Computed values

| formula | experiment | method | result |
|---|---|---|---|
| atokite (Pd₃Sn) | - | PBEsol+DMFT | largest lasting moment of a d shell in the paramagnet 0.000 μB; largest instantaneous moment of a d shell 0.674 μB; mass enhancement of the quasiparticles 1.026 |
| w-indium mononitride | volume 15.39 Å³/atom (diffraction) | r²SCAN | volume 15.6 Å³/atom |